Simulation summary

LiMnP (lithium manganese phosphide) [P4/nmm]
functional: r²SCAN+rVV10
max. atomic moment: 3.80 μB
saturation magnetic polarisation J$_{s}$: 0.00 T

MnTiO3 [R3c]
functional: PBEsol
crystal density: 4.83 g cm⁻³
measured: density 4.68 g/cm³ (LiNbO3 structure (MnTiO3-II))

CuB6S3 [R-3]
functional: PBE
E$_{f}$: -0.1 eV per atom

Gd$_{6}$Te$_{2}$S$_{7}$ [P$\bar{3}$1m]
functional: r²SCAN+D3
crystal density: 6.11 g cm⁻³
formation energy with respect to competing phases: 59 meV atom⁻¹

LiCoPO$_{4}$ [Cc], element: Li
functional: r²SCAN+U
energy above hull (E$_{hull}$) of the Li-free host framework: 65 meV atom⁻¹

BaCaCl$_{4}$ (barium calcium chloride) [P2$_{1}$2$_{1}$2$_{1}$]
functional: r²SCAN+rVV10
E$_{f}$: -2.9 eV per atom

BiBO$_{3}$ [P2$_{1}$/c]
functional: HSE06
average volume per atom: 13 A^3/atom
measured: volume 13.07 Å³/atom (diffraction)

manaksite (KNaMnSi$_{4}$O$_{10}$)
functional: r²SCAN+U
total magnetic moment per atom: 0.0 μB per atom

K2La2MnO5 [R3m]
functional: r²SCAN
max. atomic moment: 3.93 μB
saturation magnetic polarisation J$_{s}$: 0.00 T
ferromagnetic stabilization energy relative to the lowest competing magnetic order: -94 meV per magnetic atom

RbSbF6 [R-3]
functional: r²SCAN+rVV10
average volume per atom: 15 A^3/atom

LaCo$_{3}$B$_{2}$ (lanthanum cobalt boride) [Cmcm]
functional: r²SCAN
average volume per atom: 13 A^3/atom

intermetallic YAl [Cmcm]
functional: PBE
total magnetic moment per atom: 0.1 μB per atom

YRhP [P63/mmc]
functional: r²SCAN
total magnetic moment per atom: 0.0 μB per atom

BiAlF6 [R-3m]
functional: r²SCAN
crystal density: 6.56 g cm⁻³
formation energy with respect to competing phases: 110 meV atom⁻¹
E$_{coh}$: 4.52 eV per atom

TaSiB [Cmcm]
functional: r²SCAN
total magnetic moment per atom: 0.0 μB per atom

RbCoO$_{2}$ (rubidium cobalt oxide) [Pca2$_{1}$]
functional: PBE+U
E$_{f}$: -1.4 eV per atom

PtBr$_{4}$ (platinum bromide) [Fdd2]
functional: r²SCAN+rVV10
average volume per atom: 26 A^3/atom

post-spinel NaRu$_{2}$O$_{4}$
functional: r²SCAN
average volume per atom: 11 A^3/atom

KNpO$_{4}$ (potassium neptunium oxide) [I4mm]
functional: r²SCAN
calculated energy gap: 1.2 eV

DyPt2Sn [P63/mmc]
functional: PBE
crystal density: 13.58 g cm⁻³
formation energy with respect to competing phases: -23 meV atom⁻¹
Fermi-level density of states: 0.48 per eV per atom

RbSb (rubidium antimonide) [Cmmm], non-spin-polarized
functional: r²SCAN+rVV10
E$_{f}$: -0.4 eV per atom
measured: RbSb (P212121): formation enthalpy -100 kJ/mol (298.15 K, National Bureau of Standards selected value)

Hf$_{5}$BeGe$_{3}$ (hafnium beryllium germanide) [P6$_{3}$/mcm]
functional: r²SCAN
crystal density: 11.77 g cm⁻³
E$_{coh}$: 5.88 eV per atom
Fermi-level density of states: 0.591 per eV per atom

GaNbO4 [P2/c]
functional: HSE06
calculated energy gap: 4.7 eV

Ba$_{2}$CdAs$_{2}$ (barium cadmium arsenide) [Ibam]
functional: HSE06
calculated minimum direct band gap: 1.42 eV